compound, space group, theory, remark, result, lab value
InCo4Y, F-43m, PBE, -, largest atomic moment 1.32 μB; magnetisation 0.62 T; size of the spin polarisation at Fermi level 68 %; lead of parallel spins over the best other order 29 meV per magnetic atom, -
Rh2La2Li, P4/mbm, r2SCAN, the magnetic order is undecided, largest atomic moment 0.05 μB; magnetisation 0.04 T; size of the spin polarisation at Fermi level 8 %; lead of parallel spins over the best other order 1 meV per magnetic atom, -
Mn4CuSn2Sb2, Pmm2, r2SCAN, -, largest atomic moment 3.92 μB; magnetisation 0.94 T; size of the spin polarisation at Fermi level 20 %; lead of parallel spins over the best other order 25 meV per magnetic atom, -
NiMgPu, Cmcm, r2SCAN, the magnetic order is undecided, largest atomic moment 4.75 μB; magnetisation 0.98 T; size of the spin polarisation at Fermi level 55 %; lead of parallel spins over the best other order 0.0 meV per magnetic atom, -
NiEuSi2, Cmcm, r2SCAN, -, largest atomic moment 6.65 μB; magnetisation 0.00 T; size of the spin polarisation at Fermi level 0.0 %; lead of parallel spins over the best other order -30 meV per magnetic atom, -
CeRh2Si2, I4/mmm, PBE, -, largest atomic moment 0.52 μB; magnetisation 0.08 T; size of the spin polarisation at Fermi level 37 %; lead of parallel spins over the best other order 6 meV per magnetic atom, "ordered moment = 1.5 μB (for Ce, at one third of the Néel temperature)"
SnPa3B, Pm-3m, r²SCAN+rVV10, the magnetic order is undecided, largest atomic moment 0.14 μB; magnetisation 0.07 T; size of the spin polarisation at Fermi level 35 %; lead of parallel spins over the best other order 2 meV per magnetic atom, -
MnTlSbO5, P1, r²SCAN+U, -, largest atomic moment 3.30 μB; magnetisation 0.00 T; size of the spin polarisation at Fermi level 0.0 %; lead of parallel spins over the best other order -13.6 meV per magnetic atom, -
AlMn3C, Pm-3m, r2SCAN, -, largest atomic moment 2.96 μB; magnetisation 0.00 T; size of the spin polarisation at Fermi level 0.0 %; lead of parallel spins over the best other order -16.3 meV per magnetic atom, "ordered moment = 1.25 μB (perovskite type, for Mn), saturation moment per atom = 0.756 μB"
AlGaFe3B3, Pmma, r2SCAN, -, largest atomic moment 1.61 μB; magnetisation 0.00 T; size of the spin polarisation at Fermi level 0.0 %; lead of parallel spins over the best other order -8 meV per magnetic atom, -
UCoAs2, P4/nmm, r2SCAN, the magnetic order is undecided, largest atomic moment 2.00 μB; magnetisation 0.09 T; size of the spin polarisation at Fermi level 49 %; lead of parallel spins over the best other order -82 meV per magnetic atom, net moment = 0.45 μB/atom (roughly)
Ni4MgCa, F-43m, r2SCAN, -, largest atomic moment 0.39 μB; magnetisation 0.19 T; size of the spin polarisation at Fermi level 46 %; lead of parallel spins over the best other order 9 meV per magnetic atom, -
Ir3Ho3Ba, P4/nmm, r2SCAN, 4f moments left out; the magnetic order is undecided, largest atomic moment 0.16 μB; magnetisation 0.02 T; size of the spin polarisation at Fermi level 17 %; lead of parallel spins over the best other order 2 meV per magnetic atom, -
FeCuBi2O6, R3, r2SCAN, -, largest atomic moment 3.51 μB; magnetisation 0.29 T; lead of parallel spins over the best other order 116 meV per magnetic atom, -
Ti6CCl12, R-3, r²SCAN+rVV10, -, largest atomic moment 0.26 μB; magnetisation 0.00 T; lead of parallel spins over the best other order -5 meV per magnetic atom, -
MnCu2BaO6, R-3, r²SCAN+U, the magnetic order is undecided, largest atomic moment 2.69 μB; magnetisation 0.09 T; lead of parallel spins over the best other order -46 meV per magnetic atom, -
V2ThYSi2, P4mm, r2SCAN, -, largest atomic moment 0.20 μB; magnetisation 0.00 T; size of the spin polarisation at Fermi level 0.0 %; lead of parallel spins over the best other order -5.4 meV per magnetic atom, -
LuMg2, P4/nmm, r2SCAN, the magnetic order is undecided, largest atomic moment 0.17 μB; magnetisation 0.05 T; size of the spin polarisation at Fermi level 25 %; lead of parallel spins over the best other order 1 meV per magnetic atom, -
MgBa2Ge2, P4/mbm, r2SCAN, -, largest atomic moment 0.06 μB; magnetisation 0.03 T; size of the spin polarisation at Fermi level 57 %; lead of parallel spins over the best other order 26 meV per magnetic atom, -
LiBaCoGe, P21/m, PBE, -, largest atomic moment 0.91 μB; magnetisation 0.00 T; size of the spin polarisation at Fermi level 0.0 %; lead of parallel spins over the best other order -7 meV per magnetic atom, -
CuAc2Si2, Cmcm, r2SCAN, -, largest atomic moment 0.13 μB; magnetisation 0.07 T; size of the spin polarisation at Fermi level 36 %, -
Ta2VB6, R-3m, r2SCAN, -, largest atomic moment 1.08 μB; magnetisation 0.00 T; size of the spin polarisation at Fermi level 0.0 %; lead of parallel spins over the best other order -46.2 meV per magnetic atom, -
B2 CoTi, Pm-3m, r2SCAN, -, largest atomic moment 1.41 μB; magnetisation 0.39 T; size of the spin polarisation at Fermi level 66 %; lead of parallel spins over the best other order 84 meV per magnetic atom, -
La2N, R-3m, r2SCAN, -, largest atomic moment 0.09 μB; magnetisation 0.11 T; size of the spin polarisation at Fermi level 28 %; lead of parallel spins over the best other order 39.4 meV per magnetic atom, -